Formula, Space group, System, Theory, Remark, Calculated electronic band gap [eV], experiment
LiSc2TaO6, R3, -, DD-RSH-CAM+SOC, -, 7.51, -
BaScCu2Si2, P-3m1, -, HSE06, -, 0.00, -
Mo2VSi6, C222, lattice parameters set to Ti2VSi6 values, HSE06, -, 0.00, -
Al2PTaO8, Cmmm, -, LDA, -, 1.25, -
Ti2CoN, Cmcm, -, OFR2, -, 0.00, -
ordered Ba0.25Sr0.75Si2, R32, -, PBEsol, -, 0.00, -
Sr3In2O6, I4/mmm, -, WC, -, 0.91, -
Ge2Sn4SiC, Amm2, -, LDA, -, 0.00, -
ordered Mg0.5Hg0.5S, R-3m, -, AK13, -, 2.51, -
ordered Mg0.5Cd0.5Te, R3m, -, HSE06, -, 2.16, -
Ba2CrVSO5, I4mm, -, HSE06, not the ground state, 1.41, -
Cd4STe3, Pmn21, -, HISS, -, 1.99, -
BaAsF, Cmcm, "+2% biaxial strain parallel to (001), zero out-of-plane strain", SG4, -, 0.00, -
Ga2BiSbO8, Cmmm, -, r2SCAN+D4, -, 0.65, -
Hf2ZrZn3Al6, C2/m, -, r2SCAN+rVV10, -, 0.00, -
CaLaNS, R3m, -, HSE06, -, 2.90, -
SrPdO3, C2/m, -, PBEsol0, -, 3.82, -
Cu2CoCrO4, C2/m, biaxially strained by -1.2% in the (001) plane, HISS, -, 3.42, -
PbHgZn2S4, R3m, -, PBEsol+U, -, 0.49, -
Zr2P2O, C2/m, -, HSE06, -, 0.00, -
InGaAlAs3, Imm2, -, DD-r2SCANH, -, 1.40, -
barium zirconium oxide (BaZrO3), I4/mcm, biaxially strained by -3% in the (001) plane, PBEsol, -, 3.33, "unstrained BaZrO3 (perovskite, Pm-3m): band gap 5.0 eV (powder, optical spectroscopy)"
CdHgO2, I-42d, -, r2SCAN+rVV10, -, 0.00, -
Sr2Mg2PdPtSi4, C222, biaxially strained by +2.25% in the (100) plane, rVV10, -, 0.00, -